DFT results

Calculations on tetragonal AlTaO4 (P-4m2) with HSEsol yield a calculated band gap of 4.48 eV. Calculations on tetragonal Mo3P (I-42m) ((001) biaxial strain, ε = -1.2%) with DFT-r2SCAN yield a volume of 14.3 Å³/atom. In experiments on unstrained Mo3P (I-42m), the volume is 14.46 Å³/atom (173 K, diffraction). Calculations on monoclinic BaAl2ZrO6 (P2_1/m) with rigid-ion Morse (force field) yield a lowest optical phonon at the zone centre (negative if imaginary) of -175.7 cm⁻¹. Calculations on HfZrTi2NbN5 (Imm2) with DFT-r2SCAN yield a lattice constant a of 3.121 Å, a lattice constant b of 4.422 Å, a lattice constant c of 15.58 Å, a density of 8.161 g/cm³, a mean distance to the nearest neighbour of 2.178 Å and a shortest distance from Hf to its first shell of neighbours of 2.171 Å. Calculations on rhombohedral Hf4TiCN4 (R3m) (-4.5% biaxial strain parallel to (10-10), zero out-of-plane strain) with DFT-PBE yield a density of states within about 0.2 eV of the Fermi level of 0.259 states/eV per atom, an energy relative to the unstrained cell of 102.2 meV/atom and a mean in-plane stress, positive in tension of -35.29 GPa. With PBE+D3(BJ), we obtain for alpha-SnO a density of states within about 0.4 eV of the Fermi level of 0.046 states/eV per atom and an energy relative to the Cmc21 structure of -123.3 meV/atom. With DFT-PBEsol, we obtain for B1 TiC a density of states within about 0.2 eV of the Fermi level of 0.150 states/eV per atom, a mean Fermi velocity of 5.642 10⁵ m/s, a shear modulus (Hill average) of 190.1 GPa, a Young's modulus (Hill average) of 462.1 GPa, an elastic constant C11 of 564.6 GPa and an elastic constant C12 of 123.7 GPa. In experiments on TiC (Fm-3m), the shear modulus is 184 GPa, the Young's modulus is 470 GPa (fcc), the C11 is 513 GPa (halite, single crystal) and the C12 is 113 GPa (cubic, single crystal, 298 K). Calculations on Sn4GeSeTe4 (R3m) (-1.2% biaxial strain in the (0001) plane) with PET-OMAD-S (machine-learned potential) yield an energy relative to the unstrained cell of 1.329 meV/atom and a mean in-plane stress, positive in tension of -0.594 GPa.